Crystal & Space group & System & Functional & Remark & Result & observed \\
\hline
PtHfSe$_{4}$ & P$\bar{3}$m1, no. 164 & tin substitutional on platinum (SnPt), 1-in-4 replacement & r2SCAN+D3(BJ) & doubtful: the average over energy may be far from the value at the Fermi level itself, and can even change the other way & DOS within ~0.4 eV of E$_{F}$ 0.046 states/eV per atom & - \\
ordered AlSe$_{0.5}$S$_{0.5}$ & R3m, no. 160 & - & PBE+D3(BJ) & - & computed bandgap energy 1.25 eV & - \\
Ge5S7Se3 & - & sheet & GGA-PBEsol & doubtful & conduction band minimum below the vacuum level 5.74 eV & - \\
Pt2TeSSe2 & - & 2D sheet & HSE & doubtful: it includes the strain energy of another functional's geometry & alloy formation energy referenced to the corresponding PtSSe and PtTeSe sheets -4.022 meV atom⁻¹ & - \\
manganese aluminum boride MAB phase & - & - & r²SCAN & - & DOS within ~0.4 eV of E$_{F}$ 0.515 states/eV per atom; spin polarization ratio near the Fermi energy -39.67 %; largest on-site spin moment 2.355 μB & ordered moment = 0.71 μB (for Mn, at 1.6 K, by neutron diffraction) \\
CsBrF6 & R-3 & (11-20) surface, 4.0 Å film & HSE06@PBE & - & computed bandgap energy 4.98 eV & - \\
Hf3ZrO8 & P-42m & - & PBEsol+U & - & computed bandgap energy 4.36 eV & - \\
TiCoSi & Pnma & (001) surface, 13.8 Å film & GGA-PBE & - & DOS within ~0.2 eV of E$_{F}$ 1.054 states/eV per atom & - \\
Cu$_{2}$AgNi & P$\bar{3}$m1, no. 164 & - & GGA-PBE & without LO-TO splitting & highest-frequency Γ mode without LO–TO splitting 259 cm^-1 & - \\
anti-NiAs-type niobium mononitride & - & (10$\bar{1}$0) face, 10.2 Å thick film & rev-vdW-DF2 & - & DOS within ~0.2 eV of E$_{F}$ 0.504 states/eV per atom & - \\
NbTaCN & P3m1, no. 156 & - & GGA-PBEsol & - & lowest zone-center optical phonon frequency (negative if imaginary) 149.4 cm^-1 & - \\
MoWNbS$_{6}$ & Cm, no. 8 & 2D form, thickness 1 layer & vdW-DF-C09 & - & workfunction 6.00 eV & - \\
Hf$_{4}$CN & Cmmm, no. 65 & - & SevenNet-l3i5 (machine-learned potential) & without LO-TO splitting & highest-frequency Γ mode without LO–TO splitting 424 cm^-1 & - \\
Pt$_{2}$Sn$_{2}$S$_{7}$Se & Cm, no. 8 & 2D form, 2-layer stack & PBE+D3(BJ) & - & computed bandgap energy 1.13 eV & - \\
L10 PdPt & P4/mmm, no. 123 & with -0.5% equibiaxial strain applied parallel to (001) & DFT-LDA & doubtful & DOS within ~0.4 eV of E$_{F}$ 1.493 states/eV per atom & - \\
B3PN2 & Cmc21 & - & GGA-PBE & - & average nearest-neighbor distance around P (CN = 4) 1.913 angstrom & - \\